DFT results

cubic Sr2BiTaO6 (#225) | PBEsol+U | hole conductivity effective mass (directional harmonic mean) 0.344 m0
rhombohedral CdGa4P4Te (#160) | SOGGA | ΔHf -0.27 eV per atom
monoclinic LuScIn4S8 (#12), biaxially strained by -1% in the (010) plane | r²SCAN+SOC | electronic density of states near the Fermi level (within about 0.4 eV) 0.383 states/eV per atom | strain energy per atom 1.026 meV per atom | mean in-plane stress (negative in compression) -0.727 GPa
rhombohedral NiPt (#166) | r²SCAN | average volume per atom 13.3 Å^3/atom
orthorhombic Rh6Cu3SnSi2 (#71) | PET-OMat-S (machine-learned potential) | average volume per atom 13.5 Å^3/atom
monoclinic ZnV2O6 (zinc metavanadate) (#5), +1.8% shear deformation between [010] and [001] | GGA-PBEsol | static εr 12.3; vs measured: unstrained ZnV2O6 (C2/m): static permittivity = 14.6 (polycrystal, microwave dielectric measurement)
cubic LiNbRhTl (#216) | PET-OMat-S (machine-learned potential) | incompressibility 129 GPa
CuIn (P63/mmc), +3% uniaxial strain along [1-100] | GGA-PBEsol | computed VBM–CBM gap 0.00 eV